ZnSc2S4 (Fd-3m) by DFT (PBEsol) -> energy of formation -1.64 eV per atom
1T-VSe2 by AM05 (remark: it relaxed far from the starting structure) -> energy of formation -0.71 eV per atom
AlB2-type MgB2 (No. 191) by DFT (PBEsol) -> energy of formation -0.13 eV per atom [experiment: formation enthalpy = -13.3 kcal/mol (298 K)]
OsO2 (No. 136) by DFT (r2SCAN) -> energy of formation -1.05 eV per atom [experiment: formation enthalpy = -70.4 kcal/mol, or -1.02 eV/atom (298 K)]
Rb4Ge(P2Se6)2 (No. 29) by DFT (r2SCAN) -> energy of formation -0.67 eV per atom
dimorphite (As4S3) by B3LYP (remark: it relaxed far from the starting structure) -> energy of formation -0.15 eV per atom
kagome metal CsTi3Bi5 by DFT (r2SCAN) -> energy of formation -0.39 eV per atom
rock-salt YbTe by revPBE+D3 -> energy of formation -1.58 eV per atom
K3SbS4 (No. 36) by LAK -> energy of formation -1.11 eV per atom
reedmergnerite (NaSi3BO8) by PBE+D3 -> energy of formation -2.68 eV per atom
columbite MgNb2O6 by DFT (r2SCAN) -> energy of formation -2.99 eV per atom [experiment: formation enthalpy = -2576 kJ/mol (powder, DSC heat of reaction of MgO with Nb2O5)]
Th3N4 (R-3m) by OFR2 -> energy of formation -1.78 eV per atom [experiment: formation enthalpy = -1290 kJ/mol (298 K, direct measurement of the heat of formation)]
YbCl2 (Pbca) by PBE+D3 -> energy of formation -2.42 eV per atom [experiment: formation enthalpy = -181.8 kcal/mol (298 K, second-law vapor pressure)]
zinc-blende BeSe (F-43m) by revPBE+D3 -> energy of formation -0.72 eV per atom
EuPd2Si2 (No. 139) by RPBE -> energy of formation -0.80 eV per atom
B2 ScPt (Pm-3m) by MACE-MPA-0 (a learned potential that was trained on PBE), at its own relaxed structure and not DFT's -> energy of formation -1.23 eV per atom [experiment: formation enthalpy = -209.6 kJ/mol]